First-principles data

| formula | space group | case | functional | remark | result | observed |
|---|---|---|---|---|---|---|
| monoclinic LiCa7Sn4Se16 | C2/m, no. 12 | - | r2SCAN meta-GGA | - | energy of formation -1.35 eV/atom | - |
| orthorhombic Lu3Cu3Ga8 | Immm, no. 71 | (012)-oriented surface | r2SCAN meta-GGA | - | surface energy 1.19 J/m2 | - |
| cubic Fe9Co7 | Pm-3m, no. 221 | (210)-oriented surface | RPBE | - | surface energy 2.35 J/m2 | - |
| tetragonal NdCr2Ge2N | P4/mmm, no. 123 | - | r2SCAN meta-GGA | - | shear modulus 75 GPa; Young's modulus 187 GPa | - |
| monoclinic CuAlTeS | Cc, no. 9 | - | r2SCAN meta-GGA | - | electronic permittivity by r2SCAN 7.49 | - |
| hexagonal V2RhC | P63/mmc, no. 194 | neutral C vacancy (Vac_C) | r2SCAN meta-GGA | - | change of the net moment by a vacancy 1.63 μB | - |
| tetragonal AgZn2BO4 | I-42m, no. 121 | - | HSEsol | - | energy of formation -1.61 eV/atom | - |
| tetragonal Sr4CuFe3O12 | P4/mmm, no. 123 | ion: O, by: vacancy, directions: 1 | a search for hops corrected in HSE06 (with a learned potential, which alone relaxed some or all structures) | here with no correction for the supercell's size | migration barrier for O by vacancies along the easiest path, by HSE06 0.74 eV | - |
| holmium orthoferrite (HoFeO3) | - | (100)-oriented surface | r2SCAN+rVV10 | about 0.3 eV more on a face of like energy; 4f levels left out | semilocal electron affinity 4.13 eV; semilocal ionisation energy 5.77 eV | - |
| tetragonal Fe8Ga | I4/mmm, no. 139 | - | r2SCAN+rVV10 | - | net moment 2.30 μB/atom | - |
| tetragonal Ti4ON4 | I4/m, no. 87 | - | r2SCAN+rVV10 | - | bulk modulus 256 GPa | - |
| rhombohedral BaCa2(AsO4)2 | R-3, no. 148 | - | r2SCAN meta-GGA | - | density 4.68 g/cm³; energy above competing phases 19 meV/atom; cohesive energy 5.15 eV/atom | - |
| tetragonal Sr7Bi3O2 | I4/mmm, no. 139 | - | r2SCAN+rVV10 | - | elongation of the equilibrium shape 1; flatness of the equilibrium shape 1.137; share of the equilibrium shape on its main form of face 30 %; mean surface energy of the equilibrium shape 0.55 J/m²; formation energy of a 5 nm particle -1.590 eV per atom; sphericity of the equilibrium shape 0.93 | - |
| CaGeO3 wollastonite | P-1 | - | r2SCAN meta-GGA | - | density 3.69 g/cm³; energy above competing phases 12 meV/atom; cohesive energy 5.42 eV/atom | density = 3.75 g/cm³ (wollastonite type) |
| triclinic La24In7SbO48 | P1, no. 1 | without spin polarization | r2SCANh | - | density 6.36 g/cm³ | - |
| monoclinic antimony phosphate | P21/m, no. 11 | - | rev-vdW-DF2 | - | net moment 0.00 μB/atom | - |
| Ni3O(OH)4 | P-3m1 | (0001) surface | r2SCAN+U+rVV10 | - | surface energy 0.33 J/m2 | - |
| Sb2TeSe2 | R-3m | orbitals: Sb Se Te | r2SCAN+D4 | - | share of Te p at the top of a free layer's filled states 23 %; share of Sb s at the bottom of a free layer's empty states 0.00 %; share of Sb p at the bottom of a free layer's empty states 73 %; share of Se s at the bottom of a free layer's empty states 8 %; share of Se p at the bottom of a free layer's empty states 1 %; share of Te s at the bottom of a free layer's empty states 14 % | - |
| rhombohedral MgMnTi2O6 | R3, no. 146 | - | r2SCAN+U | - | largest atomic moment 4.14 μB; magnetisation 0.00 T; lead of parallel spins over the best other order -3 meV per magnetic atom | - |
| Hf5Zr3N2 | Ibam | - | r2SCAN meta-GGA | - | shear modulus 44 GPa; Young's modulus 119 GPa | - |
| Li16BeFe8B7O32 | C2 | - | HSE06 hybrid DFT | - | volume 9.4 Å³/atom | - |
| tetragonal PtSe | P42/mmc, no. 131 | - | r2SCANh | - | net moment 0.00 μB/atom | - |
| tetragonal TmCu2Ge2 | I4/mmm, no. 139 | (112)-oriented surface | r2SCAN meta-GGA | - | surface energy 1.29 J/m2 | - |
| orthorhombic silver thiophosphate | Pmn21, no. 31 | - | HSE06 hybrid DFT | - | calculated least direct gap 2.35 eV | band gap = 2.43 eV (powder, diffuse reflectance) |
| orthorhombic HfVAs | Pnma, no. 62 | (210)-oriented surface | RPBE | - | adsorption energy of C by RPBE 1.36 eV | - |
| CsB3O5 | P212121 | (011) surface | r2SCAN meta-GGA | - | ionization energy 4.76 eV | - |
| hexagonal LaIr3B2 | P6/mmm, no. 191 | - | r2SCAN meta-GGA | - | elongation of the equilibrium shape 1; flatness of the equilibrium shape 1.383; share of the equilibrium shape on its main form of face 39 %; mean surface energy of the equilibrium shape 1.63 J/m²; formation energy of a 5 nm particle -0.525 eV per atom; sphericity of the equilibrium shape 0.93 | - |
| cubic ScNi4Au | F-43m, no. 216 | (111)-oriented surface | r2SCAN meta-GGA | - | surface energy 1.99 J/m2 | - |
| hcp cadmium | P63/mmc, no. 194 | (10-13)-oriented surface | r2SCAN+rVV10 | - | surface energy 0.75 J/m2 | Cd (phase not stated): mean surface energy = 0.67 J/m² (573 K) |
| monoclinic Ag2HgGeS4 | Pc, no. 7 | - | r2SCAN meta-GGA | - | energy of formation -0.30 eV/atom | - |
| hexagonal Ni7B3 | P63mc, no. 186 | Cl in an interstitial position (Cl_i) | r2SCAN meta-GGA | - | volume that one added Cl atom takes up 21.0 Å³; change of the cell's net moment with one Cl atom added 0.00 μB | - |
| tetragonal tetrapalladium sulfide | P-421c, no. 114 | (100)-oriented surface | RPBE | perhaps lowered by a distortion | surface energy 0.77 J/m2 | - |